Calculated properties

| Crystal | Space group | Case | measured | Method | Remark | Result |
|---|---|---|---|---|---|---|
| CaCs2O8S2 | R-3m | - | - | MACE-MPA-0 (machine-learned potential) | - | elastic stiffness c44 13.85 GPa; polycrystalline Poisson's ratio ν (Hill average) 0.384; polycrystalline longitudinal sound velocity 3.404 km/s; polycrystalline shear wave velocity 1.477 km/s; Debye temperature from elastic wave velocities 194.8 K |
| InO4V | Cmcm | uniaxial [100] strain of -1.6% | unstrained InO4V (Cmcm): volume 13.53 Å³/atom (diffraction) | r2SCAN meta-GGA | - | average volume per atom 13.5 Å3/atom |
| AuCu3Hg4 | P4/mmm | - | - | r2SCAN+SOC | - | average volume per atom 16.9 Å3/atom |
| Li2BeSnSe4 | I-4 | - | - | r2SCAN meta-GGA | - | lattice parameter a 5.857 Å; lattice constant c 10.75 Å; density 4.118 g/cc; ⟨d_NN⟩ 2.361 Å |
| Ag2Na4ORb2S3 | Pm | - | - | PBE0+SOC | - | calculated band-gap energy 3.65 eV |
| GaO | Immm | - | - | HSE06 hybrid DFT | - | average volume per atom 13.5 Å3/atom |
| PbSnSSe | C2/m | - | - | DFT-LDA | without LO-TO splitting | ω_max(Γ) 203 cm⁻¹ |
| Hf2N2Ti | R3m | keeping the Hf2ZrN2 lattice | - | r2SCAN meta-GGA | - | c-axis resistivity scaling figure of merit (ρ_0λ) 21.22 10⁻¹⁶ Ω m² |
| K3ZnF6 | P-1 | -1.5% biaxial strain in the (001) plane | - | r2SCAN meta-GGA | - | maximum distance from F to its first-shell neighbors 1.969 Å; relative change in the (001) interplanar spacing 2.041 % |
| AcLu3O6 | Cm | - | - | DFT (PBEsol) | - | total (electronic + ionic) dielectric constant 20.9 |
| Ag2CaSrCl6 | R3 | - | - | revTPSS | doubtful | m_h* (harmonic average over directions) 1.589 m0 |
| α-N2SZr2 | - | - | - | r2SCAN meta-GGA | - | ΔE_f -2.02 eV per atom |
| pyrite-type RuS2 | Pa-3 | pressurized to 9 GPa | RuS2 (Pa-3) at ambient pressure: smallest direct gap 1.85 eV | DFT (PBEsol) | - | calculated min. direct gap 0.775 eV |
| As2In5Sb3 | R3m | (11-20) in-plane biaxial strain of +1.5% | - | r2SCAN meta-GGA | - | lowest q = 0 optical phonon frequency ν_opt (minus sign if imaginary) 27.20 cm⁻¹ |
| IBr3 | P-1 | at 1 GPa | - | DFT-LDA | - | calculated min. direct gap 0.590 eV |
| WMoPt4 | P4/mmm | +2.4% uniaxial strain along [001], other dimensions held | - | TPSS | - | density of states N(E) averaged over approximately E_F ± 0.2 eV 0.692 states/eV per atom; E_strain 11.19 meV per atom; longitudinal stress in uniaxial tension (+) or compression (−) 9.678 GPa |
| Li2Nb5O16Ta | P1 | - | - | DFT (PBEsol) | - | total (electronic + ionic) dielectric constant 31.4 |
| InSe | Pnnm | - | InSe (phase not stated): band gap 1.25 eV | DD-RSH-CAM | - | calculated band-gap energy 1.55 eV |
| Pd2Pt | Cmcm | -4.5% uniaxial deformation along [001], cell otherwise fixed | - | PET-OMat-S (machine-learned potential) | without LO-TO splitting | ω_max(Γ) 233 cm⁻¹ |
| Ga3Ir2Pd | P4/mmm | sheared by +1.5% between the [100] and [001] axes | - | HSE06 hybrid DFT | without LO-TO splitting | ω_max(Γ) 253 cm⁻¹ |
| AgBO2 | C2/m | - | - | MVS | - | m_h* (harmonic average over directions) 2.033 m0 |
| N4NbTiV2 | P3m1 | - | - | PET-OMat-S (machine-learned potential) | - | average volume per atom 11.2 Å3/atom |
| MgSSe4Zn4 | I-4m2 | - | - | r2SCAN meta-GGA | - | lowest q = 0 optical phonon frequency ν_opt (minus sign if imaginary) 50.04 cm⁻¹ |
| MoN3Ta2 | R32 | - | - | r2SCAN meta-GGA | - | average volume per atom 10.5 Å3/atom |
| CaBe5As4 | P-3m1 | - | - | HSEsol | - | calculated band-gap energy 0.86 eV |
| CdPb3S2Se2 | Pmm2 | - | - | r2SCAN meta-GGA | without LO-TO splitting | ω_max(Γ) 200 cm⁻¹ |
| Cd5S4Se2Sn | P-3m1 | - | - | r2SCAN meta-GGA | without LO-TO splitting | ω_max(Γ) 258 cm⁻¹ |
| Ca3GeO8Sr3 | C2/m | - | - | DFT (PBEsol) | - | calculated band-gap energy 1.99 eV |
| AlN4Sc2Y | P4mm | keeping the Sc2InAlN4 lattice | - | HISS | - | calculated band-gap energy 1.44 eV |
| CaCoF6 | R-3m | on the lattice of BaCoF6 | - | DFT (PBEsol) | doubtful | lowest q = 0 optical phonon frequency ν_opt (minus sign if imaginary) -122.5 cm⁻¹ |
| AlCNSi | P3m1 | uniaxial [11-20] strain of -0.8% | - | PET-OMAD-S (machine-learned potential) | - | average volume per atom 10.4 Å3/atom |
| CuSnZr | P63mc | (0001) in-plane biaxial strain of +1% | - | r2SCAN meta-GGA | - | lowest q = 0 optical phonon frequency ν_opt (minus sign if imaginary) 93.52 cm⁻¹ |